First-principles data

tetragonal Sr5SSe4 in I4/mmm, tetragonal, at 1 GPa by TM => mean atomic volume 29.1 Å³ per atom
orthorhombic GeNb3C3Sn in Pmm2, orthorhombic, +0.5% biaxial strain in the (001) plane by HSE => computed energy band gap 0.00 eV
trigonal TiAs2O6H2 in P-3, trigonal, on the lattice of TiAs2O6F2 by evGW0@r2SCAN => computed min. direct gap 5.985 eV
m-hafnia, +2% uniaxial strain along [001] by GGA-PBEsol => computed min. direct gap 4.052 eV; vs measured: unstrained HfO2 (monoclinic, P21/c): smallest direct gap 5.61 eV (powder, 300 K, diffuse reflectance)